orthorhombic GaRhS$_{3}$ (#62) by r2SCAN → volume 20.9 Å³ per atom
monoclinic YSc$_{2}$ZrAs$_{4}$ (#10) by r2SCAN → volume 21.4 Å³ per atom
tetragonal K$_{3}$Zn$_{2}$HF$_{6}$ (#139) by r2SCAN → volume 14.2 Å³ per atom
hexagonal Mg$_{3}$IrPd$_{2}$Ga$_{3}$ (#189) by r2SCAN → volume 16.1 Å³ per atom
orthorhombic Na$_{5}$AlO$_{4}$ (#59) by r2SCAN → volume 13.6 Å³ per atom; vs expt.: Na5AlO4 (Pbca): volume 13.29 Å³/atom (diffraction)
BaAg4Au8 (I4/mmm) by r2SCAN → volume 19.7 Å³ per atom
monoclinic Au$_{2}$GeBr$_{6}$ (#15) by r2SCAN+rVV10 → volume 36.6 Å³ per atom
V4Ru5In (P4/mmm) by r2SCAN → volume 14.1 Å³ per atom